Task: estimate the r²SCAN+U result for F5FeMn in P2_1/c.
Answer: shear modulus G 30 GPa and Young's modulus 78 GPa

Q: What does PBEsol+DMFT at 600 K with U = 4.7 eV give for GeO6RuY in P-31c (u: 4.7, double counting: following, bands: pbesol, kelvin: 600)?
A: The magnetic-ion contribution to the states at the poorer edge of the DMFT gap (0 if there is no gap or a wide band sets it) is 53 %.

Task: estimate the r²SCAN result for BSc in R-3m (remark: the magnetic order is undecided).
Answer: maximum local magnetic moment 0.45 μB, J_s 0.00 T, abs((N_↑ − N_↓)/(N_↑ + N_↓)) at E_F 0.00 % and ferromagnetic stabilization energy relative to the lowest competing magnetic order -1 meV per magnetic atom

Experiment gives MnBr2 (P-3m1) an ordered moment of 5 μB (trigonal, for Mn, 1.35 K).
Q: What does r²SCAN+U+rVV10 give for MnBr2 in P-3m1?
A: The maximum local magnetic moment is 4.57 μB, the J_s is 0.00 T and the ferromagnetic stabilization energy relative to the lowest competing magnetic order is -1 meV per magnetic atom.

Task: estimate the r²SCAN+U result for BaCuF7In in C2/c.
Answer: calculated E_g^dir 3.69 eV

Q: What does r²SCANh give for H6PrY3 in P-3m1 (remark: 4f moments left out; the magnetic order is undecided)?
A: The maximum local magnetic moment is 0.16 μB, the J_s is 0.00 T and the ferromagnetic stabilization energy relative to the lowest competing magnetic order is -19 meV per magnetic atom.

Task: estimate the r²SCAN+rVV10 result for Pt2Te5Y2 in P-1.
Answer: volumetric mass density 7.48 g/cc, ΔE vs. competing phases 74 meV per atom, atomisation energy per atom 4.75 eV per atom and density of states at the Fermi level 0.24 per eV per atom

Task: estimate the r²SCAN+rVV10 result for AuS3Sb in C2/m.
Answer: volumetric mass density 5.76 g/cc, ΔE vs. competing phases 85 meV per atom, atomisation energy per atom 3.28 eV per atom and density of states at the Fermi level 0.08 per eV per atom

Q: What does r²SCAN give for Ga2O5Ru in P-1?
A: The maximum local magnetic moment is 1.14 μB, the J_s is 0.00 T and the ferromagnetic stabilization energy relative to the lowest competing magnetic order is -12 meV per magnetic atom.

Task: estimate the r²SCAN result for tetragonal Nb3Si.
Answer: bulk modulus B 190 GPa

Q: What does r²SCAN give for Ir3La5 in R-3m?
A: The heat of formation is -0.7 eV per atom.

Q: What does GGA-PBEsol give for CCrMn2Si in Cmcm?
A: The magnetic moment is 0.0 μB per atom.

Q: What does r²SCAN give for GeO4Tc in P2_1/c?
A: The V/N is 10 A^3/atom.

Q: What does r²SCAN give for CaTaCu2As3 in P2221?
A: The V/N is 20 A^3/atom.

Q: What does r²SCAN give for a (11-2) slab of OV in R-3m?
A: The surface energy γ is 1.6 J m⁻².

Q: What does r²SCAN+rVV10 give for BiIr2O7 in Aea2?
A: The calculated band gap is 0.0 eV.

As measured, AgGaO2 (Pna21) has a volume of 13.59 Å³/atom (293 K, diffraction).
Q: What does r²SCAN+rVV10 give for alpha-AgGaO2 in R-3m?
A: The V/N is 12 A^3/atom.

Q: What does r²SCAN give for Ca5GeP2 in P2_1/c?
A: The calculated band gap is 0.5 eV.

Q: What does HSE06 give for CdZn2Te3 in Cmc21?
A: The calculated E_g^dir is 1.93 eV, the volumetric mass density is 5.59 g/cc and the ΔE vs. competing phases is 8 meV per atom.

Task: estimate the r²SCAN result for Al5NaPSr2 in Imm2 (no spin).
Answer: V/N 24 A^3/atom

Q: What does r²SCAN+rVV10 give for PtS4Sb2 in Pnma?
A: The heat of formation is -0.3 eV per atom.

Q: What does r²SCAN give for CrMn in Pm-3m?
A: The magnetic moment is 0.4 μB per atom.

Task: estimate the r²SCAN result for Ca3Se5Si in Pnma.
Answer: volumetric mass density 3.49 g/cc, ΔE vs. competing phases 93 meV per atom and atomisation energy per atom 4.25 eV per atom

Q: What does r²SCAN give for CdBeO2 in Pbca?
A: The heat of formation is -2.0 eV per atom.

Q: What does r²SCAN give for MnZn2 in I4/mmm (remark: the magnetic order is undecided)?
A: The maximum local magnetic moment is 3.84 μB, the J_s is 1.03 T, the abs((N_↑ − N_↓)/(N_↑ + N_↓)) at E_F is 30 % and the ferromagnetic stabilization energy relative to the lowest competing magnetic order is 8 meV per magnetic atom.

Task: estimate the r²SCAN+U result for MoO6V3 in R3.
Answer: maximum local magnetic moment 1.61 μB, J_s 0.00 T and ferromagnetic stabilization energy relative to the lowest competing magnetic order -64 meV per magnetic atom

Task: estimate the r²SCAN+rVV10 result for Co3In2P4 in P2_1/m.
Answer: magnetic moment 0.0 μB per atom

Task: estimate the r²SCAN result for BeCsS3V in Cmcm.
Answer: volumetric mass density 3.62 g/cc

Q: What does r²SCAN give for a (120) slab of ordered Cd0.5Zn0.5S in Pna2_1?
A: The surface energy γ is 0.5 J m⁻².

When La2Zr2O7 (Fd-3m) is measured, the density is 6.07 g/cm³ (pyrochlore, single crystal, X-ray density, X-ray diffraction).
Q: What does r²SCAN give for La2Zr2O7 in Fd-3m?
A: The volumetric mass density is 6.01 g/cc, the ΔE vs. competing phases is -57 meV per atom and the atomisation energy per atom is 7.36 eV per atom.

Task: estimate the r²SCAN result for CoSiZn2 in P2_1.
Answer: volumetric mass density 7.12 g/cc, atomisation energy per atom 3.19 eV per atom and density of states at the Fermi level 0.256 per eV per atom

Q: What does r²SCAN+rVV10 give for a (410) slab of BaMgSb2 in Pnma?
A: The surface energy γ is 0.6 J m⁻².